Computed values

PET-OMat-S (machine-learned potential) gives Sc4GaN5 (C2/m) (-1% biaxial strain in the (100) plane) a V/N of 11.1 A^3/atom.
LDA predicts that SrMnSO2 (P4/mmm) (remark: not the ground state) has a V/N of 13.4 A^3/atom.
GGA-PBE gives TiAlSb2 (P-4m2) a V/N of 31.1 A^3/atom.
LDA predicts that BiNbSe4 (P-6m2) has a V/N of 23.2 A^3/atom.
MACE-MPA-0+D3(BJ) (machine-learned potential) gives ZrGeO4 (I-4m2) a V/N of 12.8 A^3/atom. When ZrGeO4 (I41/a) is measured, the volume is 10.41 Å³/atom (diffraction).
GFN1-xTB (tight binding) predicts that hexagonal-diamond Ge (P63/mmc) has a V/N of 24.3 A^3/atom. In the lab, Ge (Fd-3m) shows a volume of 22.64 Å³/atom (298 K, diffraction).
GGA-PBE predicts that MoSe3 (Pm-3m) has a V/N of 30.2 A^3/atom.
Stillinger-Weber (force field) gives CdZnSe2 (R3m) (-1% biaxial strain in the (0001) plane) a V/N of 24.8 A^3/atom.
GGA-PBE gives TiCrAlC (P-3m1) (-2% biaxial strain in the (0001) plane) a V/N of 12.1 A^3/atom.
r²SCAN gives HfTi4C2N3 (R3m) (-1% biaxial strain in the (0001) plane) a V/N of 10.1 A^3/atom.
PBE+D3 predicts that Al4As3Sb (P3m1) has a V/N of 24.8 A^3/atom.
GGA-PBEsol gives InGaAlSb3 (P63mc) a V/N of 30.8 A^3/atom.